DFT results

In the lab, Pt (Fm-3m) shows a bulk modulus of 277 GPa (fcc). Within EAM (force field), Pt is found to have a bulk modulus of 281 GPa.
CdSnSi2O7 (C2) was studied in DFT-PBEsol (remark: doubtful: it includes the strain energy of another functional's geometry), where its heat of formation equals -2.22 eV atom⁻¹.
Within rev-vdW-DF2, the titanium germanide TiGe (R-3m) (constrained to the PbGe lattice) is found to have an average nearest-neighbor distance ⟨d_NN⟩ of 2.801 Å and a mean first-shell distance at the Ti site of 2.786 Å.
Within PET-OMat-S (machine-learned potential), the titanium nitride TiN (ε_biax = +0.75% in the (110) plane) is found to have a strain-induced change in total energy of 1.740 meV atom⁻¹ and an average in-plane stress (tensile positive) of 3.838 GPa.
Within PET-MAD-S 1.6 (machine-learned potential), the barium magnesium fluoride BaMgF4 (P4/mmm) is found to have a heat of formation of -3.76 eV atom⁻¹.
Within DFT-PBE, Pu2C3-type Lu2C3 is found to have a near-Fermi-level density of states (DOS, window half-width ≈ 0.4 eV) of 0.312 states/eV per atom.
BrF3 (Cmc21) was studied in r2SCAN+D3(BJ), where its theoretical smallest valence-to-conduction band gap at the same k-point equals 2.893 eV.
the indium gallium oxide InGaO3 (R3c) (ε_biax = -1% in the (10-10) plane) was studied in DFT-PBEsol, where its c-axis lattice parameter equals 13.67 Å, its density ρ equals 7.064 g cm⁻³, its average nearest-neighbor distance ⟨d_NN⟩ equals 1.971 Å, its smallest first-neighbour distance of indium equals 2.103 Å, its maximum distance from In to its first-shell neighbors equals 2.265 Å and its relative change in the (10-10) interplanar spacing equals 0.852 %.
Ga3AlP4 (Amm2) was studied in DFT-PBE, where its electron band mass equals 0.26 mₑ.
CsTiSSe (Pmm2) was studied in DFT (LDA), where its near-Fermi-level density of states (DOS, window half-width ≈ 0.2 eV) equals 0.815 states/eV per atom, its average Fermi velocity equals 1.445 10⁵ m/s, its spin polarisation in the vicinity of the Fermi level equals 60.93 % and its largest atomic spin magnetic moment equals 0.614 Bohr magnetons.
Within HSE06@PBE, a two-dimensional crystal of Ge2S3Se (remark: doubtful: the step to a band edge, which was taken from another method's bands, may not hold here) is found to have a theoretical band gap E_g of 0.83 eV.
When GeSb4Te7 (amorphous) is measured, the optical gap is 0.5 eV (film, optical transmission). Within rev-vdW-DF2, trigonal GeSb4Te7 (ε_biax = +1% in the (0001) plane) (remark: doubtful: the gap is so narrow that the bands may be crossed or inverted) is found to have a theoretical band gap E_g of 0.07 eV.
Within HSE06@PBE, Zn2SSe (P3m1) (+2.25% biaxial strain in the (0001) plane) is found to have a theoretical smallest valence-to-conduction band gap at the same k-point of 2.504 eV.
Within DFT-PBEsol, the magnesium mercury zinc sulfide Mg2HgZnS4 (Cm) is found to have an electron band mass of 0.18 mₑ.
Within GFN1-xTB (tight binding), Mo4S7Se (P3m1) (at 4 GPa) (remark: doubtful: it relaxed to a cell whose proportions differ from the given one's by over 8%) is found to have an electron band mass of 0.85 mₑ.
Within DFT-PBEsol, Co4Pd3Ni (Amm2) (-3% biaxial strain in the (001) plane) is found to have a total magnetic moment per atom of 1.08 μB/atom.
Within SevenNet-0 (machine-learned potential), PdCoGeSi (Pm) is found to have a bulk modulus of 164 GPa.
When GaAs (F-43m) is measured, the volume is 22.59 Å³/atom (diffraction). the gallium arsenide GaAs was studied in DFT-r2SCAN, where its volume equals 22.8 Å³/atom.
In experiments on CaCl2 (Pnnm), the band gap is 10.5 eV (single crystal, XPS and quantum yield). CaCl2 (R-3m) was studied in PBE+D3(BJ), where its theoretical band gap E_g equals 5.18 eV.
Within RPBE, cubic perovskite KMgF3 (Pm-3m) ((110) plane strained biaxially by +1%, remaining dimensions unchanged) is found to have an average in-plane stress (tensile positive) of 1.342 GPa.
Experiment gives unstrained BaTiO3 (tetragonal perovskite, P4mm) a highest zone-centre phonon of 520 cm⁻¹ (powder, 300 K, Raman spectroscopy). Within DFT-PBEsol, tetragonal BaTiO3 (P4mm) (ε_biax = -1% in the (001) plane) (remark: without LO-TO splitting) is found to have a highest optical phonon frequency at Γ of 543 cm^-1.
Within revTPSS, Al2AsSb (P-4m2) is found to have a volume of 26.1 Å³/atom.
Si5C3Ge2 (I-4m2) (ε_biax = +1.5% in the (001) plane) was studied in DFT-PBEsol, where its volume equals 14.0 Å³/atom.
Within DFT-r2SCAN, Nb4BCTe2 (P-3m1) is found to have a near-Fermi-level density of states (DOS, window half-width ≈ 0.2 eV) of 0.476 states/eV per atom.